lanthanum manganese indium telluride (LaMnInTe₃) [Cmcm]
functional: r²SCAN+rVV10
ΔE to next VB (same spin): 0.26 eV

Sb2P5O16 [Pc]
functional: r2SCAN meta-GGA
CBM effective mass: 8.60 m0

RbCmCl₄ [P1̄]
functional: r²SCAN+rVV10
enthalpy of formation: -2.54 eV per atom

zirconium titanium silver carbide (Zr₂TiAgC) [P4/mmm]
functional: r2SCAN meta-GGA
reflectance at a wavelength of 450 nm: 50 %
reflectance at a wavelength of 550 nm: 49 %
reflectance at a wavelength of 633 nm: 45 %
reflectance at a wavelength of 650 nm: 45 %

CaPdGaSn [R3m]
functional: r2SCAN meta-GGA
interband part of Im ε(ω) at a photon energy of 3 eV: 9.8
interband part of Im ε(ω) at a photon energy of 5 eV: 6.3

CrHf3S8 [R-3m]
functional: r²SCAN+rVV10
bulk modulus K: 40 GPa

γ-phosphorus(V) nitride
functional: r2SCAN meta-GGA
pressure derivative of the band gap: 19.1 meV/GPa
calculated volume deformation potential of the band gap a_V: -2.33 eV
bulk modulus: 122 GPa
measured: bulk modulus 116 GPa (powder, synchrotron XRD in a diamond anvil cell to 32.6 GPa)

barium manganese iridium oxide (Ba₃Mn₂IrO₉) [R3̄m]
functional: r²SCAN+U shifted to the HSE06 gap
refractive index perpendicular to the c axis at 589 nm: 2.50
n_c(589 nm): 3.19

Sr₄Ag₃Ga intermetallic [Pmm2]
functional: r2SCAN meta-GGA
plasma frequency: 3.05 eV
rms band velocity at the Fermi level: 4.04 ×10⁵ m/s
ρ_0 × λ: 24.0 ×10⁻¹⁶ Ω m²
minimum plasma energy ħω_p: 2.33 eV
maximum plasma frequency: 3.45 eV
product of bulk resistivity and mean free path (ρ_0λ) along the optimal axis: 19.4 ×10⁻¹⁶ Ω m²

Zn₂VO₃(PO₄) [Cm]
functional: r2SCAN meta-GGA
V_zz at the Zn nucleus: 4.99 ×10²¹ V/m²
EFG asymmetry parameter η at the Zn site: 0.93
Zn quadrupolar coupling constant C_Q (absolute value): 14.7 MHz
highest pure quadrupole resonance frequency of zinc: 3.94 MHz
V_zz at the V nucleus: 8.34 ×10²¹ V/m²
EFG asymmetry parameter η at the V site: 0.41

Sc₃AgGa₁₂ intermetallic [P4/mmm]
functional: r2SCAN meta-GGA
volume-normalized absorption cross section of a small nanosphere in water (400–700 nm): 8.9 μm²/μm³
volume-normalized absorption cross section of a small nanosphere in water (700–1350 nm): 2.4 μm²/μm³

PtV4S8 [P63/mmc]
functional: r2SCAN meta-GGA
DOS at the Fermi level: 0.40 per eV per atom

Zr5NbC6 [C2/m]
functional: r2SCAN meta-GGA
second-order elastic constant C44: 191 GPa
second-order elastic constant C55: 190 GPa
second-order elastic constant C66: 183 GPa
second-order elastic constant C15: -9.2 GPa
second-order elastic constant C25: 9.6 GPa
second-order elastic constant C35: -0.1 GPa

CaRhSbO6 [P-31c]
functional: r2SCAN meta-GGA
bulk modulus K: 111 GPa

palladium germanide (Pd₂Ge) [Pnma]
functional: r2SCAN meta-GGA
per-atom electron population of the occupied Pd(4d) states: 9.3
barycentre of the filled part of the Pd 4d band referenced to the Fermi energy: -3.56 eV
per-atom electron population of the occupied Ge(4s) states: 1.4
barycentre of the filled part of the Ge 4s band referenced to the Fermi energy: -9.61 eV
per-atom electron population of the occupied Ge(4p) states: 2.7
barycentre of the filled part of the Ge 4p band referenced to the Fermi energy: -4.42 eV

nickel platinum oxide (NiPt₁₂O₁₆) [P1̄]
functional: r²SCAN+U
average Ni Bader charge: 1.31 e
average Pt Bader charge: 1.11 e
average O Bader charge: -0.91 e

Ni₅Al₆ intermetallic [Immm]
functional: r2SCAN meta-GGA
average Bader volume of Ni: 19.5 Å³
average Bader volume of Al: 6.7 Å³

InPO4 [I41/amd]
functional: r2SCAN meta-GGA
Pugh's ductility index (B/G): 2.41
v_l: 6.90 km s⁻¹
shear wave velocity: 3.57 km s⁻¹
Debye sound velocity v_D: 3.99 km s⁻¹
Θ_D: 534 K
minimum lattice contribution to the thermal conductivity: 1.6 W/(m K)

Mg3CrI8 [C2/m]
functional: r²SCAN+U+rVV10
Weiss temperature: 6.1 K

Pd₄Pt₄Au intermetallic [I4/mmm]
functional: r2SCAN meta-GGA
magnetization M: 0.32 μ_B/atom

potassium magnesium cobalt chloride (KMgCoCl₆) [P312]
functional: r²SCAN+U+rVV10
energy above the convex hull: 80 meV per atom
D_calc: 2.48 g cm⁻³

ScHfIrPd intermetallic [F4̄3m], 193Ir Mössbauer spectrum
functional: r2SCAN meta-GGA
chemical isomer shift of Ir relative to iridium metal: 2.14 mm/s
Ir Mössbauer ΔE_Q: 0.00 mm/s

ZnIn₃ intermetallic [R3̄m]
functional: r2SCAN meta-GGA
bare Drude plasma energy: 9.87 eV
unscreened plasma energy (minimum over polarisation directions): 8.78 eV
lowest bulk plasmon energy: 11.17 eV
−Re(ε)/Im(ε) at a wavelength of 633 nm: 0.89
solar absorptance at zero transmittance: 14 %
luminous transmittance T_lum for a 10 nm thin film: 11 %

platinum tin antimonide (Pt₂SnSb) [P6̄m2]
functional: r2SCAN meta-GGA
bulk modulus K: 144 GPa